We ran PBE+D3(BJ) on NbSe$_4$W (P$\bar{6}$m2) and found that its calculated band gap is 0.00 eV.
We ran PET-MAD-S 1.6 (machine-learned potential) on MgAl3B8 (Pmmm) and found that its energy of formation is -0.12 eV per atom.
When ordered Mg$_{0.5}$Hg$_{0.25}$Zn$_{0.25}$S (P4mm) is calculated with PBE+D3 (remark: doubtful: it includes the strain energy of another functional's geometry), the energy of formation is -0.91 eV per atom.
When an isolated sheet of MoSSe (strained +1% along both in-plane axes) is calculated with DFT (PBE), the energy relative to the unstrained cell is 2.833 meV/atom and the mean in-plane stress, positive in tension is 1.456 N/m.
We ran LDA+U on ordered Cd$_{0.5}$Zn$_{0.5}$S (R3m) and found that its calculated band gap is 1.24 eV.
When Ga$_2$N$_5$Sc$_2$Y (R$\bar{3}$m) is calculated with DFT (PBEsol), the energy of formation is -1.22 eV per atom.
When GeO$_2$ (C222$_1$) is calculated with HSEsol, the calculated band gap is 5.11 eV. Experimentally, GeO2 (rutile, P42/mnm) has a band gap of 4.68 eV.
When CGe$_3$Hf$_2$Si$_2$ (Fmm2) is calculated with PET-OMat-S (machine-learned potential), the volume is 18.9 Å³ per atom.
We ran DFT (PBEsol) on GeN$_4$Si$_2$ (Pm) (uniaxial [010] strain of +3%) (remark: doubtful) and found that its energy relative to the unstrained cell is 13.00 meV/atom.
We ran DFT (r2SCAN) on ordered NbAs$_{0.75}$P$_{0.25}$ (C2) (+1.6% biaxial strain in (010), no Poisson relaxation) and found that its calculated band gap is 0.00 eV.
When AlGa$_2$P$_3$ (I$\bar{4}$m2) (+2% equibiaxial strain in (001)) is calculated with GFN1-xTB (tight binding), the volume is 22.5 Å³ per atom.
We ran LAK on BaPbRu2O6 (Imm2) and found that its net moment is 0.40 μB per atom.
When C$_2$N$_3$Nb$_3$Ta$_2$ (Amm2) is calculated with DFT (PBE), the lattice constant a is 2.876 Å, the lattice constant b is 2.999 Å, the lattice constant c is 25.91 Å, the density is 10.50 g/cm³ and the mean distance to the nearest neighbour is 2.238 Å.
When Ca$_2$FeO$_6$Sb (P2$_1$/m) is calculated with MACE-MPA-0 (machine-learned potential) (remark: not the ground state), the volume is 12.1 Å³ per atom.
We ran DFT (PBE) on MoP (P$\bar{6}$m2) (uniaxial [11$\bar{2}$0] strain of +1.6%) and found that its volume is 14.7 Å³ per atom. In the lab, unstrained MoP (P-6m2) shows a volume of 14.35 Å³/atom (diffraction).
When Cs$_2$F$_6$Ti (P$\bar{3}$m1) (+1.5% biaxial strain in (0001), no Poisson relaxation) is calculated with DFT (PBEsol), the calculated smallest direct gap is 5.057 eV.
We ran DFT (PBEsol) on MoN$_6$Nb$_2$Ti$_3$ (P4/mmm) and found that its calculated band gap is 0.00 eV.
When ordered Sn$_{0.5}$Si$_{0.5}$O$_2$ (I$\bar{4}$) is calculated with hybrid DFT (HSE06), the calculated band gap is 4.94 eV.
When KNiPS$_4$ (P4$_2$/mnm) (+3% equibiaxial strain in (001)) is calculated with DFT (PBE), the mean electron mass is 1.36 electron masses.
We ran DFT (PBEsol) on MoS$_4$Ti (P$\bar{6}$m2) and found that its density of states at the Fermi level is 0.248 states/eV per atom.
When Hf$_2$P (P$\bar{6}$2m) is calculated with DFT (PBEsol), the volume is 17.4 Å³ per atom.
When Se$_3$TaTeW (P3m1) (+2.4% equibiaxial strain in (0001)) is calculated with DFT (PBE), the density of states within about 0.2 eV of the Fermi level is 0.473 states/eV per atom.
When GaAlNP (P3m1) (-1.2% uniaxial strain along [11-20]) is calculated with DFT (PBEsol), the mean transverse strain is 0.380 %.
We ran PBE+U on Cu$_2$EuZn$_3$ (Pnma) and found that its energy of formation is -0.20 eV per atom.